{"compound": "Fe3Co3Ga2", "space_group": "Pmmm", "system": "neutral Ga-on-Fe antisite (next to 6 Co and 2 Fe), 32-atom cell", "method": "r²SCAN", "density of states within about 0.4 eV of the Fermi energy [states/eV per atom]": 0.520, "spin polarization around the Fermi energy [%]": -34.95, "net magnetic moment of the simulation cell (spin only) [μ_B]": 44.45, "largest single-site spin moment (m_max) [μ_B]": 2.969}
{"compound": "PbTe2", "space_group": "I4/mcm", "system": "(100) surface, 13.8 Å film", "method": "GGA-PBEsol", "ionisation energy [eV]": 4.56}
{"compound": "ZrBaN2", "system": "slab model of the (100) surface, thickness ≈ 10 Å, Sr substituted for the outermost Ba", "method": "r²SCAN", "CBM depth below vacuum [eV]": 1.38}
{"compound": "FeAsO4", "space_group": "Pmn21", "system": "(100) slab, 5.8 Å thick film", "method": "GGA-PBEsol", "remark": "not the ground state", "CBM depth below vacuum [eV]": 6.61}
{"compound": "IrV2Ti2", "space_group": "I4/mmm", "method": "PET-OMAD-S (machine-learned potential)", "enthalpy of formation [eV per atom]": -0.44}
{"compound": "Nb2TiMoC4", "space_group": "I-4m2", "system": "(100) surface, 8.8 Å film", "method": "HISS", "WF [eV]": 3.77}
{"compound": "luzonite Cu3AsS4", "system": "substitutional Co on the Cu site (site 1 of 2), 1 out of 15", "method": "GGA-PBEsol", "density of states within about 0.4 eV of the Fermi energy [states/eV per atom]": 0.366}
{"compound": "Li3VF6", "space_group": "C2/c", "system": "neutral F vacancy (site 1 of 9), 60-atom cell, from the pure elements", "method": "GGA-PBEsol", "formation energy E_f [eV]": 5.02}
{"compound": "CuNiSr2", "space_group": "P63/mmc", "system": "(10-10) slab, 10.8 Å thick film", "method": "r2SCAN+rVV10", "density of states within about 0.2 eV of the Fermi energy [states/eV per atom]": 0.575}
{"compound": "wurtzite CdTe", "space_group": "P63mc", "system": "substitutional Hg on the Cd site, 1 out of 18", "experimental value": "CdTe (P63mc): band gap 1.47 eV (film, UV-Vis absorption)", "method": "HISS", "calculated largest Eg near the Fermi energy [eV]": 1.824, "calculated occupied-unoccupied gap [eV]": 1.824}
{"compound": "Ga3RhLa", "space_group": "I4mm", "system": "(100) slab, 6.4 Å thick film", "method": "GGA-PBEsol", "WF [eV]": 3.96}
{"compound": "NiPt3Fe2", "space_group": "P4/mmm", "system": "(110) slab, 7.6 Å thick film", "method": "GGA-PBEsol", "magnetization M [Bohr magnetons per atom]": 1.27}
{"compound": "MgCdSeTe", "space_group": "Cc", "method": "HSE", "volume per atom [Å³/atom]": 30.9}
{"compound": "Na2CsAs", "space_group": "Pmmn", "system": "neutral Na monovacancy, 32-atom supercell, referenced to the pure elements", "method": "r²SCAN", "formation energy E_f [eV]": 1.15}
{"compound": "chalcopyrite SnZnP2", "system": "substitutional W on the Sn site, 1 out of 8", "method": "MACE-MPA-0 (machine-learned potential)", "substitution energy [eV]": 1.34}
{"compound": "Pt4SSe5Te2", "space_group": "Pm", "system": "neutral Pt monovacancy (next to 1 S, 3 Se and 2 Te), 24-atom host supercell", "method": "DFT-LDA", "density of states within about 0.4 eV of the Fermi energy [states/eV per atom]": 0.352}
{"compound": "AlIn3N2As2", "space_group": "Cm", "system": "(010) slab, 7.3 Å thick film", "method": "r²SCAN", "avg. NN distance rNN [Å]": 2.141, "height difference between the highest and lowest nuclei in the film [Å]": 6.944, "shortest interatomic distance d_min [Å]": 1.818}
{"compound": "IrGeSe", "space_group": "P21", "system": "(001) slab, 14.2 Å thick film", "method": "rev-vdW-DF2", "calculated band gap [eV]": 0.00}
{"compound": "KH3Cu2Se2O10", "space_group": "C2/m", "system": "neutral Cu monovacancy, 36-atom host supercell", "method": "GGA-PBEsol", "net magnetic moment of the simulation cell (spin only) [μ_B]": 1, "largest single-site spin moment (m_max) [μ_B]": 0.566}
{"compound": "NiPdScMg", "space_group": "F-43m", "system": "neutral Sc-on-Mg antisite, 32-atom host supercell", "method": "GGA-PBEsol", "density of states within about 0.4 eV of the Fermi energy [states/eV per atom]": 0.619}
{"compound": "GaZr2Y", "space_group": "Cmcm", "method": "r²SCAN", "volume per atom [Å³/atom]": 23.7}
{"compound": "MnLu2Se4", "space_group": "I41/amd", "system": "substitutional Hf on the Lu site, 1 out of 8", "method": "GGA-PBEsol", "substitution energy [eV]": 1.52}
{"compound": "CoIrSrB2", "space_group": "I-4m2", "system": "(100) slab, 5.6 Å thick film", "method": "r²SCAN", "WF [eV]": 3.99}
{"compound": "Al6Cu2CoRh", "space_group": "P3m1", "system": "substitutional Fe on the Al site (next to 6 Al, 1 Co, 1 Cu and 3 Rh), 1 out of 18", "method": "SevenNet-0 (machine-learned potential)", "substitution energy [eV]": 1.25}
{"compound": "HfCa6Se2S6", "space_group": "Fm-3m", "method": "HSE", "electron effective mass m* [m_0]": 0.54}
{"compound": "HgNaF3", "space_group": "R3c", "method": "B1WC", "calculated largest Eg near the Fermi energy [eV]": 3.151, "calculated occupied-unoccupied gap [eV]": 3.151}
{"compound": "ZnCo2Y3", "space_group": "P4/mmm", "method": "PET-OMat-S (machine-learned potential)", "wavenumber of the lowest-lying optical phonon at the Brillouin zone centre (negative if imaginary) [cm^-1]": 57.91}
{"compound": "Zr2SeTe3", "space_group": "Pm", "method": "r2SCAN+D3(BJ)", "density of states within about 0.4 eV of the Fermi energy [states/eV per atom]": 0.202, "G_VRH [GPa]": 20.04, "E_Hill [GPa]": 48.24, "ν_VRH": 0.203}
{"compound": "Ga2In2PAs3", "space_group": "P3m1", "system": "neutral Ga-on-P antisite, 32-atom supercell, referenced to the pure elements", "method": "GGA-PBEsol", "remark": "doubtful", "formation energy E_f [eV]": 1.56}
{"compound": "SnMgCs2", "space_group": "Cmcm", "method": "PET-OMat-S (machine-learned potential)", "volume per atom [Å³/atom]": 48.7}
{"compound": "Al6VTa", "space_group": "P4/mmm", "method": "PET-OMAD-S (machine-learned potential)", "bulk elastic modulus [GPa]": 127}
{"compound": "Au3Sc4Ge", "space_group": "R-3m", "system": "(10-10) slab, 5.5 Å thick film", "method": "r2SCAN+SOC", "density of states within about 0.2 eV of the Fermi energy [states/eV per atom]": 0.647}